DFT results

compound  space group  system  method  result  experimental value
InGaN2  P3m1  (11-20) surface, 5.0 Å film  HSE06@PBE  calculated smallest direct gap 1.625 eV  In0.5Ga0.5N (alloy, wurtzite, P63mc): band gap = 1.75 eV (film, 295 K, optical absorption)
Al3InO6  R3  -  PBEsol  volume 9.5 Å³ per atom  -
Br16CaCd4Sr3  -  free-standing 2D crystal  PBE  ionization energy 7.38 eV  -
antifluorite potassium chloroplatinate(110) surface  -  13.7 Å film  PBEsol  ionization energy 6.91 eV  -